DFT results

Calculations on GaCl2Br [C2/m] (at 6 GPa) with LDA (remark: without LO-TO splitting) yield a highest zone-center phonon frequency of 461 cm-1.
Calculations on wurtzite zinc telluride (under uniaxial strain of +1.5% in the [11-20] direction, other dimensions fixed) with GGA-PBEsol (remark: without LO-TO splitting) yield a highest zone-center phonon frequency of 180 cm-1. In experiments on unstrained ZnTe (zinc blende, F-43m), the highest zone-centre phonon is 177 cm⁻¹ (single crystal, 300 K, off-resonance Raman).
Calculations on strontium carbide (SrC2) [P42/mnm] with rev-vdW-DF2 (remark: without LO-TO splitting) yield a highest zone-center phonon frequency of 1884 cm-1. As measured, SrC2 (I4/mmm) has a highest zone-centre phonon of 1850 cm⁻¹ (powder).
With PET-OMat-S+D3(BJ) (machine-learned potential), we obtain for alpha-Al4SiC4 (remark: without LO-TO splitting) a highest zone-center phonon frequency of 877 cm-1.
Calculations on InBiTe2 [R3m] with r²SCAN (remark: without LO-TO splitting) yield a highest zone-center phonon frequency of 123 cm-1.
With PET-OMat-S (machine-learned potential), we obtain for Heusler MnCo2Sb (remark: without LO-TO splitting) a highest zone-center phonon frequency of 225 cm-1.
Calculations on niobium ditelluride (NbTe2) [P63/mmc] with HSE06+D3(BJ) (remark: without LO-TO splitting) yield a highest zone-center phonon frequency of 292 cm-1. Experiment gives NbTe2 (monoclinic distorted 1T, C2/m) a highest zone-centre phonon of 254.1 cm⁻¹ (Raman spectroscopy).
Calculations on NbW5V2 [I4/mmm] with HSE (remark: without LO-TO splitting) yield a highest zone-center phonon frequency of 296 cm-1.
With GGA-PBEsol, we obtain for HfPdSi [Pnma] (remark: without LO-TO splitting) a highest zone-center phonon frequency of 369 cm-1.
Calculations on ilmenite-type LiNbO3 [R-3] (+3% shear strain between [1-100] and [11-20]) with GGA-PBEsol (remark: without LO-TO splitting) yield a highest zone-center phonon frequency of 774 cm-1. In the lab, unstrained LiNbO3 (R-3) shows a highest zone-centre phonon of 738 cm⁻¹ (powder, Raman scattering).
With PET-OMAD-S (machine-learned potential), we obtain for YB2C2 [I4/mcm] (remark: without LO-TO splitting) a highest zone-center phonon frequency of 1336 cm-1.
With GGA-PBEsol, we obtain for ZnInNO [Pmc21] (remark: without LO-TO splitting) a highest zone-center phonon frequency of 563 cm-1.